First-principles data

## monoclinic Sr2ZnWO6, +1.5% (001) biaxial strain
PET-OMat-S (machine-learned potential) results
mean atomic volume: 13 Å³ per atom
lab value: unstrained Sr2ZnWO6 (P21/c): volume = 12.52 Å³/atom (diffraction)

## Ga3Al2Sb3Bi2 (R3m, No. 160), -1% (0001) biaxial strain
PET-OMat-S (machine-learned potential) results
mean atomic volume: 31 Å³ per atom

## TiZr2Al (R-3m, No. 166), +0.8% uniaxial deformation along [11-20]
SevenNet-0 (machine-learned potential) results
mean atomic volume: 20 Å³ per atom

## Ge2HfSnO6 (I4mm, No. 107), at a pressure of 6 GPa
RPBE results
mean atomic volume: 14 Å³ per atom

## Ga3AlP3As (Cm, No. 8), +1% (001) biaxial strain
PET-OMat-S+D3(BJ) (machine-learned potential) results
mean atomic volume: 21 Å³ per atom

## ThGa (Pm-3m)
r²SCAN results
mean atomic volume: 25 Å³ per atom
lab value: ThGa (Pnma): volume = 25.58 Å³/atom (diffraction)

## Al3N2Sb (P3m1, No. 156)
SevenNet-l3i5 (machine-learned potential) results
mean atomic volume: 16 Å³ per atom

## Pb6OTe5 (C2/m, No. 12)
PET-OMat-S (machine-learned potential) results
mean atomic volume: 34 Å³ per atom

## Ba2NbTiO6 (P4/mmm), +2% biaxial strain in the (110) plane
PET-OMAD-S (machine-learned potential) results
mean atomic volume: 13 Å³ per atom

## BaHf3O6 (P4/mmm, No. 123)
GGA-PBE results
mean atomic volume: 14 Å³ per atom

## Sr2ZrNbO6 (P4/mmm, No. 123), at a pressure of 16 GPa
PET-OMat-S (machine-learned potential) results
mean atomic volume: 13 Å³ per atom

## RbLaS2 (R-3m), +0.8% uniaxial strain along [0001]
MACE-MPA-0+D3(BJ) (machine-learned potential) results
mean atomic volume: 30 Å³ per atom
lab value: unstrained RbLaS2 (R-3m): volume = 30.54 Å³/atom (293 K, diffraction)

## Ti2CO2 (I-4m2, No. 119), at a pressure of 3 GPa
LAK results
mean atomic volume: 13 Å³ per atom

## Ge2ZrNbO6 (Pmm2, No. 25)
GGA-PBEsol results
mean atomic volume: 13 Å³ per atom

## VSiC2 (P3m1)
r²SCAN results
mean atomic volume: 11 Å³ per atom

## 4H-SiC, -2.4% (0001) biaxial strain
r²SCAN results
mean atomic volume: 10 Å³ per atom
lab value: unstrained SiC (R3m): volume = 10.33 Å³/atom (diffraction)

## K6Mn7O14 (R-3, No. 148)
PBE+U results
mean atomic volume: 13 Å³ per atom

## TaNbO5 (Pm), +2% uniaxial strain along [001]
PET-OMat-S (machine-learned potential) results
mean atomic volume: 14 Å³ per atom

## LuH3O3 (P63, No. 173), -3% (11-20) biaxial strain
PET-MAD-S 1.6 (machine-learned potential) results
remark: doubtful
mean atomic volume: 8 Å³ per atom

## RuFeTe2Se2 (P2/m, No. 10)
r²SCAN results
remark: doubtful
mean atomic volume: 20 Å³ per atom

## Ru2Pd5Ge2Si2 (P3m1)
GGA-PBEsol results
mean atomic volume: 15 Å³ per atom

## GaSc2AlN4 (I4/mmm, No. 139), at a pressure of 6 GPa
GGA-PBE results
mean atomic volume: 10 Å³ per atom

## Ge3Si5 (Amm2, No. 38), -2% (100) biaxial strain
SevenNet-0 (machine-learned potential) results
mean atomic volume: 21 Å³ per atom

## TiHfFe4 (F-43m, No. 216)
PET-OMat-S (machine-learned potential) results
mean atomic volume: 13 Å³ per atom

## AgCu2AuSn2 (I4mm, No. 107), at a pressure of 3 GPa
GGA-PBEsol results
mean atomic volume: 17 Å³ per atom

## InBi (F-43m)
WC results
mean atomic volume: 38 Å³ per atom
lab value: InBi (P4/nmm): volume = 29.88 Å³/atom (diffraction)

## HfZr3Si4 (Pmmm, No. 47)
GGA-PBEsol results
mean atomic volume: 17 Å³ per atom

## Ga7P4As3 (R3m, No. 160)
PET-OMat-S (machine-learned potential) results
mean atomic volume: 22 Å³ per atom

## YAg2Al3 (P6/mmm)
PET-OMat-S (machine-learned potential) results
mean atomic volume: 19 Å³ per atom

## TaNbC (P3m1, No. 156), +1.5% uniaxial deformation along [0001]
PET-OMAD-S (machine-learned potential) results
mean atomic volume: 14 Å³ per atom

## CdZnSn2O6 (R3, No. 146)
GGA-PBE results
mean atomic volume: 13 Å³ per atom

## NbSn2S6 (P-3m1, No. 164)
rev-vdW-DF2 results
mean atomic volume: 22 Å³ per atom